{"formula": "Pd3In2P", "sg": "Cmcm", "xc": "r2SCAN", "ρ_calc [g/cm³]": 8.96, "energy relative to the most stable decomposition products [meV atom⁻¹]": 23, "E_coh per atom [eV atom⁻¹]": 3.95, "DOS at the Fermi level [per eV per atom]": 0.37}
{"formula": "Cl₄FeNa₂", "sg": "Pbam", "xc": "r²SCAN+U+rVV10", "volume [Å3/atom]": 21.5}
{"formula": "CuSe₃TlZr", "sg": "Cmcm", "xc": "a search for surface states (r²SCAN)", "remark": "a narrow gap among heavy atoms, without spin-orbit coupling", "calculated Eg(surface, semilocal) [eV]": 0.48}
{"formula": "YAgTe2", "sg": "P-421m", "xc": "r2SCAN", "volume [Å3/atom]": 29.9}
{"formula": "CdOY₃", "sg": "Pm3̄m", "xc": "r²SCAN+rVV10", "K0 [GPa]": 87}
{"formula": "CaCoOTe", "sg": "P6₃mc", "xc": "r²SCAN+rVV10", "volume [Å3/atom]": 20.3}
{"formula": "corundum-type Mg₄Nb₂O₉", "xc": "r2SCAN", "high-frequency dielectric constant ε∞ (r2SCAN)": 3.80}
{"formula": "Au₃Nb", "sg": "Pmmn", "case": "(101) slab", "xc": "r2SCAN", "surface energy per unit area [J m-2]": 1.28}
{"formula": "Ni5Ge", "sg": "Cmme", "xc": "r2SCAN", "net magnetization [μ_B/atom]": 0.00}
{"formula": "CuGaMg₂S₄", "sg": "Pmn2₁", "xc": "HSE06", "calculated VBM–CBM gap [eV]": 3.08}
{"formula": "C₂GaTi₃ MAX phase", "case": "(0001) slab", "xc": "PBEsol", "surface energy per unit area [J m-2]": 2.18}
{"formula": "Co₄NbZr", "sg": "F4̄3m", "xc": "r2SCAN", "K0 [GPa]": 186}
{"formula": "Al₄Tb", "sg": "Imma", "case": "(103) slab", "xc": "r2SCAN", "workfunction [eV]": 4.18}
{"formula": "CaCoGeO4", "sg": "Pnma", "xc": "r²SCAN+U", "remark": "the magnetic order is undecided", "net magnetization [μ_B/atom]": 0.43}
{"formula": "Tl2LaCl5", "sg": "Pnma", "xc": "HSE06", "volume [Å3/atom]": 30.7}
{"formula": "C₅N₃Ti₁₆", "sg": "Cm", "case": "(201) slab", "xc": "the study of adsorption in HSE06 (starting from r²SCAN's structures)", "remark": "on one of two sides that nearly tie", "ΔE_H* (HSE06) [eV]": -1.49, "ΔE_N* (HSE06) [eV]": -4.20, "HSE06 adsorption energy difference ΔE_H* − ΔE_N* [eV]": 2.72}
{"formula": "kesterite-type Ag₂GeS₄Zn", "xc": "HSE06", "calculated lowest direct bandgap [eV]": 2.17, "ρ_calc [g/cm³]": 4.59, "energy relative to the most stable decomposition products [meV atom⁻¹]": -19, "observed": "Ag2GeS4Zn (tetragonal): density 4.6799 g/cm³ (calculated from X-ray cell); Ag2GeS4Zn (tetragonal, I-42m): band gap 2.5 eV"}
{"formula": "Bi₁₁O₄₈Sc₁₂Ta", "sg": "C2", "xc": "r²SCANh", "volume [Å3/atom]": 12.4}
{"formula": "Na2W2O7", "sg": "Cmc21", "xc": "HSE06", "volume [Å3/atom]": 12.7, "observed": "Na2W2O7 (Cmce): volume 14.36 Å³/atom (diffraction)"}
{"formula": "B₃CoMn", "sg": "Cmcm", "xc": "r2SCAN", "modulus of rigidity (G) [GPa]": 164, "E-modulus [GPa]": 402}
{"formula": "cubic double perovskite Ba₂CaMoO₆", "xc": "TASK", "calculated TASK band gap indirectness (E_dir − Eg) [eV]": 0.04}
{"formula": "NSb₂Zr₆", "sg": "Amm2", "xc": "r2SCAN", "ρ_calc [g/cm³]": 7.21, "energy relative to the most stable decomposition products [meV atom⁻¹]": 242, "E_coh per atom [eV atom⁻¹]": 5.61, "DOS at the Fermi level [per eV per atom]": 0.62}
{"formula": "AlCu₂InSe₄", "sg": "I4̄", "xc": "r2SCAN", "net magnetization [μ_B/atom]": 0.00}
{"formula": "Ca₃Ga₂N₄", "sg": "C2/c", "xc": "r2SCAN", "high-frequency dielectric constant ε∞ (r2SCAN)": 5.68}
{"formula": "Y6GaSe5", "sg": "C2/m", "xc": "r²SCAN+rVV10", "K0 [GPa]": 78}
{"formula": "Hf₃N₄Ti", "sg": "R3̄m", "case": "(011̄8) slab", "xc": "r2SCAN", "remark": "on (01−18), with the saddle 0.58 eV below the gas", "Ea(H₂O(g) dissociative adsorption, r2SCAN) [eV]": 0.00}
{"formula": "Sr5Sn2Bi", "sg": "I4/mcm", "xc": "PBEsol", "ρ_calc [g/cm³]": 5.05, "energy relative to the most stable decomposition products [meV atom⁻¹]": -3, "DOS at the Fermi level [per eV per atom]": 0.36}
{"formula": "Ga₂La₄Sn₅", "sg": "P2/m", "xc": "r2SCAN", "net magnetization [μ_B/atom]": 0.00}
{"formula": "delafossite AgO₂Sc", "sg": "R3̄m", "xc": "DD-r²SCANH with spin-orbit coupling", "calculated VBM–CBM gap [eV]": 3.99, "observed": "optical gap 3.8 eV (powder, diffuse reflectance)"}
{"formula": "CaF₄Zn", "sg": "I4₁/a", "xc": "a hybrid's calculation of manganese's light (HSE06 ΔSCF on r²SCAN+U's structure, scaled to measurement)", "photon energy of Mn(II) emission [eV]": 2.347}
{"formula": "Al₃₁Ba₁₆BiO₆₄", "sg": "P1", "xc": "r2SCAN", "ρ_calc [g/cm³]": 4.23, "energy relative to the most stable decomposition products [meV atom⁻¹]": 12, "E_coh per atom [eV atom⁻¹]": 6.20}
{"formula": "In₂NZr₃", "sg": "P4₁32", "xc": "r2SCAN", "K0 [GPa]": 137}